ordered Ta$_{0.5}$Nb$_{0.5}$Bi (#8) / PBE / volume per atom 23.3 Å^3/atom
B2 NiAl (#221), +1.5% equibiaxial strain in (111) / EAM (force field) / volume per atom 11.6 Å^3/atom [expt.: unstrained NiAl (Pm-3m): volume = 11.96 Å³/atom (diffraction)]
InCu$_{2}$ (#164) / r²SCAN / volume per atom 15.7 Å^3/atom
ordered Ga$_{0.75}$Al$_{0.25}$P (#8), -1% equibiaxial strain in (010) / PBEsol / volume per atom 19.9 Å^3/atom
HgTe (F-43m), +0.8% uniaxial strain along [001] / Stillinger-Weber (force field) / volume per atom 33.8 Å^3/atom [expt.: unstrained HgTe (F-43m): volume = 33.70 Å³/atom (diffraction)]
ordered Al$_{0.5}$Ga$_{0.5}$B$_{2}$N$_{3}$ (#6), -1% equibiaxial strain in (001) / CHGNet 0.3.0 (machine-learned potential) / volume per atom 7.4 Å^3/atom
ordered Cd$_{0.5}$Zn$_{0.5}$S$_{0.75}$Te$_{0.25}$ (#156) / optB88-vdW / volume per atom 25.4 Å^3/atom
CrPtS$_{4}$ (#10) / rev-vdW-DF2 / volume per atom 17.5 Å^3/atom
pilsenite (Bi4Te3) (R-3m), +1.5% biaxial strain in the (0001) plane / PBE / volume per atom 36.4 Å^3/atom [expt.: unstrained Bi4Te3 (R-3m): volume = 34.22 Å³/atom (diffraction)]
TiNi$_{4}$Al (#216), -1.6% equibiaxial strain in (001) / MEAM (force field) / volume per atom 12.1 Å^3/atom
AuCuV2Se4 (P-6m2), at 5 GPa / PBE / volume per atom 18.1 Å^3/atom
Sr$_{2}$SnTiO$_{6}$ (#87), -0.5% equibiaxial strain in (100) / PBEsol / volume per atom 12.4 Å^3/atom